Within HSE, Cu₃Sn (Pm3̄m, cubic) is found to have a density of electronic states g(E) within roughly 0.4 eV on either side of the Fermi level of 0.241 states/eV per atom and a highest zone-center phonon frequency of the computed cell of 208.3 cm-1.
Cs2SrS2O8 (R-3m) was studied in r²SCAN, where its electron effective mass equals 0.48 mₑ.
When Cu2CdGeSe4 (Pmn21) is measured, the highest zone-centre phonon is 277 cm⁻¹ (powder, 295 K, micro-Raman). Within GGA-PBEsol, tetragonal Cu₂CdGeSe₄ (remark: without LO-TO splitting) is found to have a maximum zone-center phonon frequency (no LO-TO splitting) of 260 cm-1.
Sn2TiSe6 (C2/m) was studied in r²SCAN+D3(BJ), where its E_f equals -0.67 eV per atom.
Within PET-OMAD-S (machine-learned potential), TaNbAsSb (Pmm2, orthorhombic) is found to have an E_f of -0.37 eV per atom.
CdHgSeS (Cc, monoclinic) was studied in GGA-PBEsol, where its shear sound speed (polycrystalline) equals 1.541 km s⁻¹ and its θD from the mean sound velocity equals 173.1 K.
Within GGA-PBEsol, K₂HfF₄Br₂ (C2/m, monoclinic) is found to have an electron effective mass of 0.50 mₑ.
ZrRu3B (Pm-3m) was studied in HISS+SOC, where its theoretical E_gap equals 0.00 eV.
NbW3 (Immm) (at 6 GPa) was studied in HISS, where its volume per atom equals 15.8 Å3/atom.
SrCaAgP (F4̄3m, cubic) was studied in PET-OMAD-S (machine-learned potential), where its longitudinal wave velocity of the polycrystalline aggregate equals 4.186 km s⁻¹, its shear sound speed (polycrystalline) equals 2.380 km s⁻¹ and its θD from the mean sound velocity equals 273.7 K.
Within rev-vdW-DF2, Zr₄PtCu (I422, tetragonal) is found to have a density of electronic states g(E) within roughly 0.2 eV on either side of the Fermi level of 1.066 states/eV per atom.
Mn3Pt2 (P4/mmm) was studied in r²SCAN (remark: not the ground state; doubtful), where its minimum optical phonon frequency ω_min at the Γ point (imaginary modes negative) equals 51.64 cm-1.
Within GGA-PBEsol, V₆PtCd (Pm3̄, cubic) (lattice fixed to that of V₆PtIn) (remark: doubtful) is found to have a room-temperature resistivity of 118.0 uOhm cm.
Within EV93, MgAl₂HfO₆ (R3, rhombohedral) is found to have an electron effective mass of 0.87 mₑ.
Mg3CdO4 (Pmmm) (+1.5% uniaxial strain along [100], other dimensions held) was studied in r²SCAN+D3(BJ), where its minimum optical phonon frequency ω_min at the Γ point (imaginary modes negative) equals 119.6 cm-1, its ε∞ (isotropic average) equals 3.573 and its directionally averaged long-wavelength refractive index equals 1.890.
Cr₄C₅ (I4/m, tetragonal) was studied in HSE, where its theoretical E_gap equals 0.00 eV.
Within HSE, NiCuAg₃ (Cm, monoclinic) (pressure: 16 GPa) is found to have a volume per atom of 13.5 Å3/atom.
N (C2/c, monoclinic) (uniaxial strain ∥ [001]: -1%) was studied in rev-vdW-DF2 (remark: doubtful), where its b lattice parameter equals 4.111 Å.
ordered Ge₀.₁₂₅Si₀.₈₇₅ (P3m1, trigonal) (biaxially strained by -1.5% in the (101̄0) plane) was studied in PET-OMAD-S (machine-learned potential), where its volume per atom equals 19.9 Å3/atom.
Within HSE06+D3(BJ), Zr₃TeSe₅ (P31m, trigonal) (lattice fixed to that of Ti₃TeSe₅) is found to have a density of electronic states g(E) within roughly 0.2 eV on either side of the Fermi level of 0.169 states/eV per atom.
Within r²SCAN, GaAlBAs3 (P3m1) (+1.5% biaxial strain in the (0001) plane) is found to have a theoretical E_gap of 0.41 eV.
Within HSE, CuNiO₂ (C2/m, monoclinic) (biaxially strained by -1% in the (001) plane) (remark: doubtful) is found to have a net magnetic moment μ of 0.25 μB per atom.
Within r²SCAN, cubic perovskite MgTlF₃ is found to have a volume per atom of 13.6 Å3/atom.
Within SCAN, AuSnBi (F4̄3m, cubic) is found to have an E_f of -0.03 eV per atom.
Within OFR2, W₃Rh₂Pt (P4/mmm, tetragonal) is found to have a density of electronic states g(E) within roughly 0.2 eV on either side of the Fermi level of 0.502 states/eV per atom.
Within LDA, ScNbSn (P4/nmm, tetragonal) (remark: doubtful: it includes the strain energy of another functional's geometry) is found to have an E_f of -0.47 eV per atom.
In₃Al₄P₇ (R3m, rhombohedral) (uniaxial strain ∥ [11̄00]: +1.2%) was studied in PBEsol+D3(BJ), where its ΔE vs. the undeformed cell equals 1.057 meV per atom and its uniaxial tensile stress (negative in compression) equals 1.266 GPa.
Hg₄MgZnSe₄Te₂ (C222, orthorhombic) was studied in HSE, where its theoretical E_gap equals 0.49 eV.
CaMo2O5 (P21/m) was studied in GGA-PBEsol, where its density of electronic states g(E) within roughly 0.4 eV on either side of the Fermi level equals 0.439 states/eV per atom.
In₂GaNSb₂ (P4̄m2, tetragonal) was studied in PET-OMat-S (machine-learned potential), where its minimum optical phonon frequency ω_min at the Γ point (imaginary modes negative) equals 28.30 cm-1.
NbCo₄Ga (F4̄3m, cubic) was studied in PET-OMat-S (machine-learned potential), where its volume per atom equals 12.2 Å3/atom.
BeCu₂GeTe₄ (I4̄, tetragonal) was studied in r²SCAN, where its lattice parameter a equals 5.926 Å, its length of lattice vector c equals 11.67 Å, its mass per unit volume equals 5.828 g/cm³, its average distance from each atom to its closest neighbor equals 2.505 Å and its mean nearest-neighbour (NN) distance of tellurium for a coordination number of 4 equals 2.555 Å.